First-principles data

We ran RPBE on hexagonal SnS (P6$_{3}$/mmc) and found that its volume is 26.6 Å³/atom. In the lab, SnS (Pnma) shows a volume of 24.31 Å³/atom (diffraction).
We ran PBE+D3(BJ) on rhombohedral BeGeS$_{3}$ (R3m) and found that its volume is 18.6 Å³/atom.
When orthorhombic TaV$_{3}$O$_{8}$ (Cmmm) (+1.6% biaxial strain in the (100) plane) is calculated with PET-OMat-S (machine-learned potential), the volume is 11.2 Å³/atom.
When hcp Cu is calculated with EAM (force field), the volume is 11.8 Å³/atom. Experimentally, Cu (Fm-3m) has a volume of 11.83 Å³/atom (diffraction).